DFT results

* NbPb2C2Sn in Imm2, at 3 GPa: PBEsol electronic density of states near the Fermi level (within about 0.2 eV) 0.680 states/eV per atom
* Hf7ZrN8 in P-6m2: MACE-MPA-0 (machine-learned potential) C44 125.7 GPa, polycrystalline Poisson's ratio ν (Hill average) 0.264, longitudinal acoustic velocity (polycrystalline average) 6.005 km/s, transverse elastic wave velocity in the polycrystal 3.401 km/s, Debye temperature from elastic constants 495.3 K
* SrNb2C2 in P2/m, -2% biaxial strain in the (001) plane: PET-OMat-S (machine-learned potential) elastic strain energy 9.098 meV/atom, average in-plane normal stress (+ tensile, − compressive) -4.279 GPa
* CrN in P-6m2: PBE lowest optical phonon frequency at Γ (imaginary shown as negative) 561.0 cm-1
* Cr2AlSbSe6 in R3: PBEsol orientationally averaged effective hole mass (harmonic average) 1.532 m_0, maximum local spin moment 2.901 μ_B
* ordered Cd0.5Zn0.5Se in P-4m2: PET-OMAD-S (machine-learned potential) atomic volume 25.1 A^3/atom
* Bi2Cr2Mn2O9 in Pbam: r²SCAN net magnetization 0.93 μB per atom
* CsCl-type AgF, +2% biaxial strain in the (001) plane: PET-OMat-S (machine-learned potential) (remark: without LO-TO splitting) highest-frequency Γ mode without LO–TO splitting 113 cm-1 [measured: unstrained AgF (NaCl structure, Fm-3m): zone-centre TO phonon = 170 cm⁻¹]
* Hf7CN6 in R-3m, -1% biaxial strain in the (0001) plane: vdW-DF electronic density of states near the Fermi level (within about 0.4 eV) 0.277 states/eV per atom
* ordered In0.8Ga0.2Sb in Imm2: PBEsol cell length a 4.567 Å, lattice parameter b 22.77 Å, c 6.421 Å, ρ_calc 5.659 g/cc, average nearest-neighbor distance 2.755 Å, d_min(Ga–first shell) 2.656 Å
* Ga5InN6 in P3m1: r²SCAN atomic volume 12.1 A^3/atom
* InS, atomically thin sheet, -1.5% biaxial strain in its plane: PBEsol elastic strain energy 3.917 meV/atom, average in-plane stress (tensile positive) -1.297 N/m
* Ti3CN2 in P-3m1, +0.8% biaxial strain in the (0001) plane: PBE strain along the (0001) plane normal -0.469 %
* 1T-HfSe2 in P-3m1: PBE+D3(BJ) atomic volume 24.2 A^3/atom
* In2AlGaSSe3 in P3m1, +1.6% uniaxial strain along [1-100], other dimensions held: HSE06@PBE calculated minimum direct band gap 1.175 eV
* ZrPtSi in Pnma: r²SCAN atomic volume 16.4 A^3/atom [measured: volume = 16.17 Å³/atom (295 K, diffraction)]